Computed values

When triclinic tantalum niobium oxide TaNbO5 in P1, no. 1 is calculated with DFT-PBEsol, the atomic volume is 12.7 Å^3/atom.

We ran DFT-PBEsol on rhombohedral ClMn2P in R-3m, no. 166 (remark: not the ground state) and found that its atomic volume is 15.6 Å^3/atom.

When Sr4Fe4O11 in Cmmm (-2% uniaxial strain along [001]) is calculated with DFT-PBEsol, the atomic volume is 11.4 Å^3/atom. In the lab, unstrained Sr4Fe4O11 (Cmmm) shows a volume of 12.17 Å³/atom (diffraction).

We ran MACE-MPA-0 (machine-learned potential) on cubic cadmium tantalum oxide Cd2Ta2O7 in Fd-3m, no. 227 and found that its atomic volume is 13.3 Å^3/atom. In the lab, it shows a volume of 12.71 Å³/atom (diffraction).

When monoclinic gallium indium oxide Ga3InO6 in Cm, no. 8 is calculated with DFT-PBE, the atomic volume is 11.9 Å^3/atom.

When tetragonal strontium hafnium tin oxide Sr2HfSnO6 in P4/mmm, no. 123 is calculated with DFT-PBEsol, the atomic volume is 13.6 Å^3/atom.

We ran DFT-PBE on Al2CS in R-3m (-1% uniaxial strain along [1-100]) and found that its atomic volume is 12.1 Å^3/atom.

We ran PET-MAD-S 1.6 (machine-learned potential) on tetragonal potassium vanadium oxide K3VO4 in I-42m, no. 121 and found that its atomic volume is 20.1 Å^3/atom. As measured, it has a volume of 17.82 Å³/atom (diffraction).

When monoclinic tungsten titanium telluride WTiTe4 in Cm, no. 8 is calculated with DFT (LDA), the atomic volume is 24.7 Å^3/atom.

We ran WC on 1T-PdTe2 and found that its atomic volume is 24.1 Å^3/atom. Experimentally, it has a volume of 23.90 Å³/atom (113 K, diffraction).

When monoclinic indium aluminum arsenide In2AlAs3 in Cc, no. 9 (+2% biaxial strain in the (010) plane) is calculated with DFT-PBEsol, the atomic volume is 27.0 Å^3/atom.

We ran r²SCAN+D3(BJ) on tetragonal AgI in P4/nmm (+3% biaxial strain in the (001) plane) and found that its atomic volume is 31.6 Å^3/atom. Experiment gives unstrained AgI (P6mm) a volume of 34.45 Å³/atom (diffraction).

When monoclinic O4SiSn in P2_1, no. 4 (-0.5% biaxial strain in the (010) plane) is calculated with DFT-PBEsol, the atomic volume is 14.6 Å^3/atom.

We ran optB88-vdW on orthorhombic tungsten iridium oxide WIrO4 in Cmmm, no. 65 and found that its atomic volume is 11.3 Å^3/atom.

We ran DFT-PBE on γ-N3Nb4 (at 4 GPa) and found that its atomic volume is 11.8 Å^3/atom.

When rhombohedral lead mercury sulfide PbHgS2 in R-3m, no. 166 is calculated with PET-MAD-S 1.6 (machine-learned potential), the atomic volume is 23.8 Å^3/atom.

We ran DFT-PBE on tetragonal Ti-Co-Cd compound Ti2Co2Cd in P4/mbm, no. 127 and found that its atomic volume is 14.6 Å^3/atom.

We ran DFT-PBEsol on orthorhombic O2Si in Pna2_1, no. 33 and found that its atomic volume is 15.0 Å^3/atom. When O2Si (P3121) is measured, the volume is 12.58 Å³/atom (diffraction).

We ran DFT (LDA) on Al4As3Sb in Cm (+1.5% biaxial strain in the (010) plane) and found that its atomic volume is 24.3 Å^3/atom.

We ran DFT-PBEsol on rhombohedral Li-Mg-Mn-Pd compound Li2MgMnPd4 in R-3m, no. 166 (-3.6% biaxial strain in the (0001) plane) and found that its atomic volume is 13.3 Å^3/atom.

When rhombohedral Li-Ag-Zn-Pb compound Li2Ag4ZnPb in R-3m, no. 166 (-1.2% biaxial strain in the (0001) plane) is calculated with DFT-PBE, the atomic volume is 17.7 Å^3/atom.

When Hf2V2CN3 in C2/m (+1% biaxial strain in the (100) plane) is calculated with DFT-PBEsol, the atomic volume is 10.3 Å^3/atom.

When rhombohedral zirconium titanium carbide ZrTiC2 in R-3m, no. 166 is calculated with DFT (LDA), the atomic volume is 11.0 Å^3/atom.

When Li2CaGeO4 in I-42m (-1% biaxial strain in the (001) plane) is calculated with DFT-PBE, the atomic volume is 11.3 Å^3/atom. In experiments on unstrained Li2CaGeO4 (I-42m), the volume is 10.89 Å³/atom (diffraction).

When monoclinic GeSi3Zr4 in P2/m, no. 10 is calculated with rev-vdW-DF2, the atomic volume is 18.7 Å^3/atom.

We ran PET-OMAD-S (machine-learned potential) on GeSi2O6 in C2 (-1.5% uniaxial strain along [001]) and found that its atomic volume is 13.0 Å^3/atom.

When hcp Ag in P6_3/mmc, no. 194 (+0.75% biaxial strain in the (11-20) plane) is calculated with SCC-DFTB (tight binding), the atomic volume is 19.4 Å^3/atom. Experiment gives unstrained Ag (P63/mmc) a volume of 17.81 Å³/atom (diffraction).

We ran r²SCAN+rVV10 on rhombohedral Al2SSe in R3m, no. 160 (+2.4% biaxial strain in the (0001) plane) and found that its atomic volume is 24.1 Å^3/atom.

We ran DFT-PBEsol on Cs2SeBr6 in Fm-3m (-0.5% biaxial strain in the (001) plane) and found that its atomic volume is 33.6 Å^3/atom.

When δ1-MoN is calculated with RPBE, the atomic volume is 10.3 Å^3/atom. Experiment gives MoN (P63mc) a volume of 10.01 Å³/atom (diffraction).

When cubic KLaNbO6Pb in F-43m, no. 216 (at 2.5 GPa) is calculated with MACE-MPA-0 (machine-learned potential), the atomic volume is 15.0 Å^3/atom.

We ran SevenNet-0 (machine-learned potential) on tetragonal BiInO2Se in I4mm, no. 107 and found that its atomic volume is 17.6 Å^3/atom.